{"formula": "C7H9NO2S", "sg": "P1", "xc": "rVV10", "remark": "doubtful: the cell isn't fully relaxed", "mean atomic volume [Å³ per atom]": 9.5, "lab value": "volume = 10.14 Å³/atom (295 K, diffraction)"}
{"formula": "ScPt6Ag", "sg": "P4/mmm", "case": "+1.6% isotropic strain within the (001) plane", "xc": "MACE-MPA-0 (machine-learned potential)", "mean atomic volume [Å³ per atom]": 16.3}
{"formula": "Sc6In2N", "sg": "Fm-3m", "case": "+3% isotropic strain within the (111) plane", "xc": "r2SCAN-L", "mean atomic volume [Å³ per atom]": 21.1}
{"formula": "Ta5Mn", "sg": "Cmmm", "case": "-4.5% biaxial strain in the (001) plane", "xc": "r2SCAN", "mean atomic volume [Å³ per atom]": 16.1}
{"formula": "Rh3ReAs4", "sg": "Pm", "case": "-2% isotropic strain within the (001) plane", "xc": "PET-OMAD-S (machine-learned potential)", "mean atomic volume [Å³ per atom]": 15.1}
{"formula": "CoPb2", "sg": "C2/m", "xc": "PET-OMat-S (machine-learned potential)", "mean atomic volume [Å³ per atom]": 22.8}
{"formula": "Pt5Pd", "sg": "P4/mmm", "xc": "HISS", "mean atomic volume [Å³ per atom]": 15.0}
{"formula": "LiHf2Cl6", "sg": "P-31m", "xc": "PBEsol", "mean atomic volume [Å³ per atom]": 20.9}